First-principles data

With DFT-HSE06, we obtain for the Ti2Mo3Si4 (100) surface (space group P21/c) (12.3 Å thick film) a calculated band gap of 0.0 eV.
With BEEF-vdW, we obtain for substitutional scandium on the yttrium site (Sc(Y)) in LaY2Ir7Cu2 (space group C2/m) (on 1 of 6 sublattice sites) a density of states within about 0.4 eV of the Fermi level of 0.735 states/eV per atom.
Calculations on the La2Sb (001) surface (space group Pnma) (21.0 Å thick film) with DFT-HSE06 yield a work function of 2.7 eV.
Calculations on substitutional scandium on the gallium site (Sc(Ga)) in D03 Fe3Ga (with 12.5% scandium) with DFT-r2SCAN yield a density of states within about 0.4 eV of the Fermi level of 0.678 states/eV per atom, a spin polarisation near the Fermi level of -48.92 %, a net spin moment of the cell of 60.84 μB and a largest spin moment on one atom of 2.736 μB.
Calculations on a neutral missing iridium atom (v(Ir)) (site 3 of 3) in MoIr5Al4 (space group P4/mmm) (40 atoms/cell) with optB86b-vdW yield a density of states within about 0.4 eV of the Fermi level of 0.280 states/eV per atom.
With DFT-r2SCAN, we obtain for a neutral missing lithium atom (v(Li)) (site 2 of 6) in Li6CuB4O10 (space group P1) (42 atoms/cell) a mean outward shift of the defect site's first shell of neighbours of -0.059 Å and a largest shift of a host atom of 1.169 Å.
With DFT-HSE06, we obtain for TiTa6W5 (space group Immm) a density of states within about 0.4 eV of the Fermi level of 0.689 states/eV per atom.
With DFT-r2SCAN, we obtain for substitutional magnesium on the niobium site (Mg(Nb)) in L21 NbRu2Al (on 1 of 8 sublattice sites) a density of states within about 0.4 eV of the Fermi level of 0.406 states/eV per atom.
Calculations on MoTe2 (space group P63mc) with DFT-HSE06 yield a calculated band gap of 1.3 eV. Experimentally, MoTe2 (2H hexagonal, P63/mmc) has a band gap of 0.83 eV.
Calculations on substitutional iridium on the vanadium site (Ir(V)) in Ba3V2O8 (barium orthovanadate) (space group R-3m) (on 1 of 8 sublattice sites) with DFT-HSE06 (remark: doubtful) yield a calculated widest gap near the Fermi level of 2.959 eV. When undoped Ba3V2O8 (R-3m) is measured, the band gap is 3.57 eV (powder, UV-vis diffuse reflectance).
With PET-OMat-S (machine-learned potential), we obtain for Sr5Zn2 (space group C2/c) a lowest optical phonon at the zone centre (negative if imaginary) of 39.88 cm⁻¹.
Calculations on Au4InSn2Sb (space group Pmm2) with DFT-HSE06 yield a volume of 22 Å³/atom.
With r2SCAN+D3(BJ), we obtain for Pt substituting for Au (11-fold site) in Au4Ag7 (space group P-6m2) (1 in 16) a density of states within about 0.4 eV of the Fermi level of 0.271 states/eV per atom.
With PBEsol+D3(BJ), we obtain for substitutional cadmium on the gallium site (Cd(Ga)) in Sr3Ga3Si2SbO14 (space group P321) (with 16.7% cadmium) a net spin moment of the cell of 0.999 μB and a largest spin moment on one atom of 0.177 μB.
Calculations on the LaZn4 (100) surface (space group Cmcm) (12.5 Å thick film) with DFT-HSE06 yield a calculated band gap of 0.0 eV.
With DFT-r2SCAN, we obtain for a neutral missing sulfur atom (Va(S)) (site 2 of 10) in V3S5 (space group P1) (32-site supercell, μ_V at the V-rich limit) (remark: doubtful) a formation energy of 1.1 eV.
With DFT-PBEsol, we obtain for the (0001) surface of Cu4Al (space group P-3m1) (20.3 Å film) (remark: doubtful) a work function of 5.1 eV.
Calculations on a neutral missing selenium atom (v(Se)) (site 4 of 4) in WTiMo2Se8 (space group Imm2) (24 atoms/cell) with HISS yield a density of states within about 0.4 eV of the Fermi level of 0.116 states/eV per atom.
Calculations on ordered FeSi0.25Ge0.75 (space group Im-3m) with DFT (LDA) yield a density of states within about 0.4 eV of the Fermi level of 0.601 states/eV per atom.
Calculations on Ca4Pd2N (space group I4/mmm) with DFT-PBEsol yield an elastic constant C33 of 85.99 GPa, an elastic constant C44 of 13.42 GPa, a Poisson's ratio (Hill average) of 0.327, a longitudinal speed of sound in a polycrystal of 4.437 km/s, a transverse speed of sound in a polycrystal of 2.248 km/s and an elastic Debye temperature of 264.9 K.
Calculations on the (100) surface of IrRh3 (space group I4/mmm) (5.7 Å film) with rev-vdW-DF2 yield a calculated band gap of 0.0 eV.
With v2-sregTM, we obtain for substitutional gold on the rhodium site (Au(Rh)) in Nb3Rh (space group Pm-3n) (with 12.5% gold) a density of states within about 0.4 eV of the Fermi level of 0.964 states/eV per atom.
Calculations on the (110) surface of Y3ScAg2 (space group P4/mmm) (7.5 Å film) with HSE03 (remark: doubtful: it includes the strain energy of another functional's geometry) yield a surface energy of 1.0 J/m2.
With PET-MAD-S 1.6+D3(BJ) (machine-learned potential), we obtain for the ordered GaAs0.5Sb0.5 (100) surface (space group Pmn21) (6.2 Å thick film) a surface energy of 0.8 J/m2.
Calculations on Mg2Cd2Hg4Te3Se5 (space group I4mm) with DFT-PBEsol yield a formation energy of -0.3 eV/atom.
Calculations on substitutional lead on the indium site (Pb(In)) in L21 HfAu2In (on 1 of 8 sublattice sites) with r2SCAN+rVV10 (remark: doubtful: it includes the strain energy of another functional's geometry) yield a substitution energy of 1.4 eV.
Calculations on the BaAgF5 (100) surface (space group P-1) (8.3 Å thick film) with HISS yield an ionization energy of 8.9 eV.
Calculations on neutral yttrium on the rhodium site (Y(Rh)) in Y3Rh2AgIn3 (space group P31m) (27-atom supercell, referenced to the pure elements) with SevenNet-0 (machine-learned potential) yield a formation energy of 1.7 eV.
Calculations on substitutional tellurium on the selenium site (Te(Se)) in TiSn3S6Se2 (space group R-3m) (on 1 of 4 sublattice sites) with DFT-r2SCAN yield an onset of strong absorption (10 per μm) of 1.293 eV, a reflectance at 589 nm of 29.79 %, a refractive index at 589 nm of 3.129, an extinction coefficient at 589 nm of 0.882, a refractive index at 193 nm of 1.947 and an extinction coefficient at 193 nm of 2.125.
Calculations on a sheet of Ge9S9AsSe8 (far pair) with DFT (LDA) yield a density of states within about 0.4 eV of the Fermi level of 0.071 states/eV per atom.
With DFT-r2SCAN, we obtain for the LaInOSe2 (101) surface (space group P4/nmm) (7.8 Å thick film) an electron affinity of 2.6 eV.
With DFT-HSE06, we obtain for substitutional manganese on the germanium site (Mn(Ge)) in orthorhombic magnesium germanium nitride (on 1 of 8 sublattice sites) (remark: doubtful: it includes the strain energy of another functional's geometry) a substitution energy of 2.0 eV.